Compound	Symmetry	Case	Method	Result	lab value
orthorhombic Ca₂PbSnSe₄	Imm2	-	HSE06	computed direct band gap 0.78 eV; computed band gap including spin-orbit coupling 0.27 eV	-
rhombohedral Sr₄Bi₃F₁₇	R3̄	-	HSE06	computed direct band gap 6.44 eV	-
La3Cu3Bi4	I-43d	-	HSE06	computed direct band gap 0.60 eV; computed band gap including spin-orbit coupling 0.27 eV	-
orthorhombic Ca₅Ge₂Po₂	Cmce	-	HSE06	computed direct band gap 1.55 eV; computed band gap including spin-orbit coupling 1.39 eV	-
LiSr4BiTe3	Pmmn	-	HSE06	computed direct band gap 1.81 eV; computed band gap including spin-orbit coupling 1.35 eV	-
Ag3SF	P1	-	HSE06	computed direct band gap 1.07 eV	-
tetragonal SrGeAs₂	I4̄2d	non-spin-polarized	HSE06	computed direct band gap 1.15 eV; crystal density 4.79 g/cm^3	-
triclinic Na₁₁Sb₃S₁₆	P1	-	HSE06	computed direct band gap 2.87 eV	-
beta-MgMoO4	C2/m	-	HSE06	computed direct band gap 5.23 eV	band gap 4.97 eV (single crystal, optical absorption edge)
orthorhombic Na₃SbO	Cmc2₁	-	r2SCAN+rVV10	computed direct band gap 1.56 eV	-
monoclinic PbB₂O₄	P2/c	-	HSE06	computed direct band gap 5.02 eV; computed band gap including spin-orbit coupling 4.42 eV	-
orthorhombic YCuWO₆	Pna2₁	-	r2SCAN+U	computed direct band gap 1.18 eV	-